First-principles data

formula & space group & system & functional & cell volume per atom [Å3/atom] & observed \\
\hline
TlHg$_{3}$O$_{2}$F$_{3}$ & C2, no. 5 & - & r²SCAN+rVV10 & 16.4 & - \\
Cs$_{3}$VSe$_{4}$ & Pnma, no. 62 & - & r²SCAN+rVV10 & 37.0 & - \\
NaLi$_{4}$AuO$_{4}$ & C2/m, no. 12 & - & r²SCAN & 10.1 & - \\
KBa$_{2}$VS$_{5}$ & I4/mcm, no. 140 & - & PBE & 28.3 & - \\
Lu$_{2}$HgS$_{2}$F$_{4}$ & P$\bar{3}$m1, no. 164 & - & r²SCAN+rVV10 & 14.7 & - \\
Ag$_{2}$Th$_{2}$O$_{5}$ & C2/m, no. 12 & - & r²SCAN+rVV10 & 18.2 & - \\
Rb$_{2}$CrH$_{4}$ & P4/mmm, no. 123 & - & r²SCAN & 21.7 & - \\
LaAuSeS & Pbcm, no. 57 & - & r²SCAN+rVV10 & 23.2 & - \\
Ca$_{3}$GeN & Pm$\bar{3}$m, no. 221 & - & r²SCAN+rVV10 & 21.8 & volume 21.53 Å³/atom (diffraction) \\
Si$_{2}$(CN$_{2}$)N$_{2}$ & P4$_{2}$/m, no. 84 & - & r²SCAN & 18.4 & - \\
Ba$_{2}$ZnSe$_{3}$ & Pnma, no. 62 & - & HSEsol & 28.9 & - \\
Ba$_{3}$Ru$_{2}$Nb$_{2}$O$_{12}$ & P4/mmm, no. 123 & - & r²SCAN & 13.5 & - \\
caesium hexafluoroantimonate (CsSbF$_{6}$) & R$\bar{3}$, no. 148 & - & PBE0 & 29.4 & - \\
Cr$_{2}$TiO$_{4}$F$_{2}$ & P4$_{2}$/mnm, no. 136 & - & PBE & 10.6 & - \\
K2NiSb2 & Cmmm & - & r²SCAN & 30.3 & - \\
thorium brannerite (ThTi$_{2}$O$_{6}$) & - & - & HSE06 & 12.8 & volume 12.84 Å³/atom (diffraction) \\
BTON (BaTaO$_{2}$N) & P3$_{1}$21, no. 152 & - & PBE & 14.2 & - \\
Li2Lu2FeO5 & C2/m & - & r²SCAN+U & 11.1 & - \\
Ni$_{2}$ZrTe$_{2}$ & I$\bar{4}$2d, no. 122 & - & r²SCAN & 21.3 & - \\
SrB$_{2}$O$_{3}$F$_{2}$ & P2$_{1}$/c, no. 14 & - & r²SCAN & 9.9 & - \\
LuAl(BO$_{3}$)$_{2}$ & R$\bar{3}$, no. 148 & - & r²SCAN & 9.5 & - \\
Na2CeO3 & Cmmm & no spin & r²SCAN & 14.8 & - \\
Er2MgTe4 & Fd-3m & - & PBE & 35.0 & - \\
BeB$_{4}$O$_{4}$N$_{2}$ & C222, no. 21 & - & r²SCAN & 6.5 & - \\
NaFe$_{4}$Nb$_{3}$O$_{12}$ & P1, no. 1 & - & r²SCAN+U & 12.8 & - \\
4H-tin(IV) sulfide & P6$_{3}$mc, no. 186 & - & rev-vdW-DF2 & 23.1 & - \\
CdI2-type titanium(II) chloride & P$\bar{3}$m1, no. 164 & - & r²SCAN+rVV10 & 21.7 & - \\
MgCuBe & Cmcm, no. 63 & - & r²SCAN & 12.7 & - \\
rhenium(VI) oxide (ReO$_{3}$) & Pnma, no. 62 & - & PBE & 12.4 & ReO3 (Pm-3m): volume 13.02 Å³/atom (diffraction) \\
Fe$_{3}$Cr$_{7}$O$_{16}$ & P1, no. 1 & - & HSE06 & 9.8 & - \\
Si3I3Br4 & P-1 & - & r²SCAN+D4 & 37.3 & - \\
SrLaFe$_{2}$O$_{6}$ & C2/m, no. 12 & - & r²SCAN+U & 11.8 & - \\